DFT results

CsCl-type CsI (Pm-3m), at 4.5 GPa by r2SCAN -> unit-cell edge length a 4.298 Å, ρ$_{calc}$ 5.435 g/cm^3, average nearest-neighbor distance ⟨d$_{NN}$⟩ 3.722 Å, minimum first-shell coordination distance d$_{min}$ of Cs 3.722 Å, first-shell Cs bond distance (max.) 3.722 Å, volume change -19.17 %; vs expt.: CsI (CsCl type (B2), Pm-3m) at ambient pressure: a = 4.56 Å (298 K); CsI (Pm-3m) at ambient pressure: density = 4.51 g/cm³ (298 K, unactivated)
zincblende ZrC by PBE -> incompressibility 147 GPa; vs expt.: ZrC (Fm-3m): bulk modulus = 220 GPa (single crystal, 298 K)
Fe$_3$RuV$_2$P$_{12}$ (No. 10) by PBE -> unit-cell edge length a 5.141 Å, unit-cell edge length b 2.739 Å, cell length c 17.67 Å, ∠(a, c) of the conventional cell 90.20 °
AlCoMnTa (No. 216) by PBE -> unit-cell edge length a 5.949 Å, ρ$_{calc}$ 10.15 g/cm^3, average nearest-neighbor distance ⟨d$_{NN}$⟩ 2.576 Å, minimum first-shell coordination distance d$_{min}$ of Co 2.576 Å, first-shell Co bond distance (max.) 2.576 Å
MoVHf$_2$Si$_4$ (No. 47) by PBE -> E$_f$ -0.25 eV/atom
Cu2Sc3GaO8 (R-3m) by WC -> calculated VBM–CBM gap 0.00 eV
ordered GaAs$_{0.2}$Sb$_{0.8}$ (No. 123) by LAK (remark: doubtful: it includes the strain energy of another functional's geometry) -> E$_f$ 0.41 eV/atom
NiK$_2$As$_2$ (No. 63), +1.2% equibiaxial strain in (100) by LDA -> unit-cell edge length a 6.357 Å, unit-cell edge length b 13.69 Å, cell length c 5.682 Å, ρ$_{calc}$ 3.853 g/cm^3, average nearest-neighbor distance ⟨d$_{NN}$⟩ 2.678 Å, minimum first-shell coordination distance d$_{min}$ of K 3.153 Å; vs expt.: NiK2As2 (Cmcm): a = 6.606, b = 13.867, c = 5.745 Å (diffraction, on the paper's own axes)